crystal	space group	system	lab value	method	average volume per atom [Å³/atom]
B2 ScAg	Pm-3m, cubic	-	volume 19.86 Å³/atom (diffraction)	GGA-PBE	20.3
MgCdZn2S4	Amm2	+2.4% biaxial strain in the (010) plane	-	PET-OMat-S (machine-learned potential)	23.0
Mg4SnGeSi2O12	P1, triclinic	-	-	SevenNet-l3i5 (machine-learned potential)	12.3
KNi2Hg9	P6/mmm	-	-	GGA-PBE	25.0
SrGeO3	R32, rhombohedral	at 10 GPa	SrGeO3 (C2/c) at ambient pressure: volume 15.91 Å³/atom (293 K, diffraction)	GGA-PBE	12.3
CsRbSiBrI5	Imm2	-	-	GGA-PBEsol	38.6
Hg2SO4	P2/c, monoclinic	-	volume 16.61 Å³/atom (diffraction)	r²SCAN+D3(BJ)	16.6
W3Ge2Si4	Cm, monoclinic	at 8 GPa	-	GGA-PBE	13.7